LaCu3B in Pm-3m; GGA-PBEsol; Poisson's ratio (Hill average): 0.371; longitudinal speed of sound in a polycrystal: 4.602 km/s; transverse speed of sound in a polycrystal: 2.082 km/s; elastic Debye temperature: 284.6 K
MnGa in Cmcm; PET-OMat-S (machine-learned potential) (remark: without LO-TO splitting); highest zone-center phonon: 263 cm-1
Bi4Ga4HgSe in R3m, rhombohedral; PET-MAD-S 1.6 (machine-learned potential); volume: 31.7 Å³/atom
AsC2SbTa4 in P-6m2, hexagonal; rev-vdW-DF2; volume: 15.1 Å³/atom
Au3Nb in Pmmn, orthorhombic; GGA-PBEsol; elastic Debye temperature: 259.9 K
BiInO6SbY in R3, rhombohedral, at 2 GPa; r2SCAN+D3(BJ); lowest optical phonon at the zone centre (negative if imaginary): 84.39 cm⁻¹; mean electronic relative permittivity: 4.831; long-wavelength refractive index (mean over directions): 2.198; birefringence (extraordinary less ordinary index): -0.083
CsSnF3 in R3c; optB88-vdW; calculated smallest direct gap: 3.973 eV
AuGa2La in R-3m, rhombohedral; HSE; elastic Debye temperature: 251.9 K
CoW3 in Pm-3n, cubic; MS1; density of states within about 0.4 eV of the Fermi level: 0.815 states/eV per atom; spin polarisation near the Fermi level: -16.69 %; largest spin moment on one atom: 1.457 μB
FeSi in P6/mmm; LDA; density of states within about 0.2 eV of the Fermi level: 0.829 states/eV per atom; largest spin moment on one atom: 1.040 μB
CInZr2 in R3m, rhombohedral; PET-OMAD-S (machine-learned potential); shear modulus (Hill average): 70.43 GPa; Young's modulus (Hill average): 174.2 GPa; elastic constant C11: 217.4 GPa; elastic constant C12: 63.15 GPa; elastic constant C13: 56.65 GPa; elastic constant C33: 204.2 GPa
As2Ca3P in P-62m, hexagonal; EV93; calculated smallest direct gap: 1.276 eV
AgAlTe2 in R-3m, rhombohedral; r²SCAN; hole mass (harmonic mean over directions): 0.399 m_e
Mn3Pb in P63/mmc, hexagonal; r²SCAN (remark: doubtful); formation energy: 0.14 eV/atom
ClEuF in P4/nmm, tetragonal; PBEsol+SOC; magnetic moment: 2.32 μB/atom
AsHg3P3Sb2 in Cm, monoclinic; r2SCAN+D3(BJ); formation energy: 0.11 eV/atom
InMoO4 in Cmmm, orthorhombic; MGGAC; magnetic moment: 0.17 μB/atom
MgRbSb in P4/nmm, tetragonal; PET-OMat-S+D3(BJ) (machine-learned potential); lowest optical phonon at the zone centre (negative if imaginary): 63.02 cm⁻¹; mean lattice thermal conductivity at 300 K: 3.288 W/(m K); lattice thermal conductivity across the c axis at 300 K: 4.088 W/(m K); lattice thermal conductivity along the c axis at 300 K: 1.689 W/(m K); mean lattice thermal conductivity at 300 K with a single isotope of each element: 3.370 W/(m K)
B2 AlNi in Pm-3m, cubic, shear strain of +1.5% between the [110] and [001] directions; MS-PBEl; calculated band gap: 0.00 eV [measured: unstrained AlNi (CsCl structure, Pm-3m): band gap = 0 eV (metallic, no gap)]
Ti3WAl2 in P4/mmm; PET-MAD-S 1.6 (machine-learned potential); bulk modulus: 124 GPa
CsCl-type RuTi; PET-OMat-S (machine-learned potential); formation energy: -0.75 eV/atom [measured: formation enthalpy = -154 kJ/mol (by calorimetry)]
AgPt in P-3m1, trigonal, cell parameters taken from AuAg; optPBE-vdW; calculated band gap: 0.00 eV
Rh2Zn in Fd-3m, cubic; r²SCAN; volume: 15.1 Å³/atom
zinc-blende BP, uniaxial ε_[001] = -3.6%, ε⊥ = 0; r2SCANh; calculated smallest direct gap: 3.912 eV; energy relative to the unstrained cell: 18.18 meV/atom; uniaxial stress, positive in tension: -13.89 GPa [measured: BP (F-43m): smallest direct gap = 4.25 eV (film, photo- and electroreflectance)]
GePd3Si2Ti3 in P-62m, hexagonal; GGA-PBEsol (remark: without LO-TO splitting); highest zone-center phonon: 381 cm-1
PtSiZn in F-43m, cubic; GGA-PBEsol; bulk modulus: 153 GPa
HfS2Te2Zr in P3m1, trigonal; HSE (remark: doubtful); calculated band gap: 0.26 eV
Al4CuIr2 in R-3m, rhombohedral; r2SCAN+rVV10+SOC; density of states within about 0.2 eV of the Fermi level: 0.219 states/eV per atom
PtPdSe4 in C2/m, -1.5% biaxial strain in the (100) plane; rVV10 (remark: without LO-TO splitting); highest zone-center phonon: 217 cm-1
Pt2Se2ClF3 in P1, on the lattice of Pt2Te2ClF3; HSE; calculated smallest direct gap: 2.612 eV
Pd2CuIn in I4/mmm; PET-OMat-S (machine-learned potential); lowest optical phonon at the zone centre (negative if imaginary): 112.7 cm⁻¹
Mg2O6SbY in R-3, rhombohedral; GGA-PBEsol; calculated smallest direct gap: 3.950 eV